L10 PtHg: theory against experiment

Lattice constant c
- calculated, r²SCAN+rVV10: 3.886 Å
- calculated, vdW-DF3-opt2: 3.927 Å
- calculated, HSE06: 3.894 Å
- calculated, r2SCAN: 3.908 Å
- calculated, HSE06+D3: 3.834 Å
- calculated, BLYP: 4.042 Å
- calculated, r²SCAN+D3: 3.884 Å
- calculated, PBE: 3.934 Å
- calculated, r²SCAN+D4: 3.893 Å
- calculated, PBEsol: 3.874 Å
- calculated, LDA: 3.841 Å
- calculated, PBE0: 3.888 Å
- calculated, LAK: 3.998 Å
- calculated, revPBE: 3.958 Å
- expt.: 3.825 Å (diffraction)

Volume
- calculated, PBE: 18.07 Å³/atom
- calculated, rev-vdW-DF2: 17.71 Å³/atom
- calculated, vdW-DF-cx: 17.3 Å³/atom
- calculated, BEEF-vdW: 18.69 Å³/atom
- calculated, PBE+D3: 17.4 Å³/atom
- calculated, r²SCAN+rVV10: 17.3 Å³/atom
- calculated, LDA: 16.74 Å³/atom
- calculated, PET-OMat-S (machine-learned potential): 18.16 Å³/atom
- calculated, PBEsol: 17.16 Å³/atom
- calculated, LAK: 19.11 Å³/atom
- calculated, PBE0: 17.55 Å³/atom
- calculated, optB88-vdW: 18.13 Å³/atom
- calculated, r2SCAN: 17.59 Å³/atom
- calculated, MS2: 17.05 Å³/atom
- expt.: 16.88 Å³/atom (diffraction)

Lattice constant a
- calculated, PBE+D3: 2.988 Å
- calculated, r²SCANh: 2.995 Å
- calculated, PBEsol: 2.975 Å
- calculated, HSE06: 3 Å
- calculated, RPBE: 3.058 Å
- calculated, PBE: 3.029 Å
- calculated, HSEsol: 2.97 Å
- calculated, r2SCAN: 3 Å
- calculated, B3LYP: 3.068 Å
- calculated, LDA: 2.952 Å
- calculated, PBE0: 3.005 Å
- calculated, r²SCAN+rVV10: 2.985 Å
- calculated, OFR2: 2.983 Å
- calculated, r²SCAN+D3: 2.984 Å
- expt.: 2.971 Å (diffraction)